PBEsol+D3(BJ) predicts that Bi3Ga2In (I-4m2) (+3% equibiaxial strain in (001)) has a N(E) within ~0.2 eV of EF of 0.148 states/eV per atom.
LDA predicts that tetragonal ThAs2 has a N(E) within ~0.2 eV of EF of 0.384 states/eV per atom.
As measured, Au (Fm-3m) has a plasma energy of 9.03 eV (Drude fit by eye to infrared optical constants). PBE+D3 gives Au (Fm-3m) a N(E) within ~0.2 eV of EF of 0.283 states/eV per atom, an average band velocity magnitude at EF of 13.44 10⁵ m/s, an intraband plasma frequency ωp (isotropic average) of 8.946 eV and a directionally averaged resistivity–mean free path product of 8.405 10⁻¹⁶ Ω m².
WC gives Fe7Pd (Im-3m) a N(E) within ~0.2 eV of EF of 1.054 states/eV per atom, a spin polarization near the Fermi level of 3.98 % and a largest on-site spin moment of 2.456 μ_B.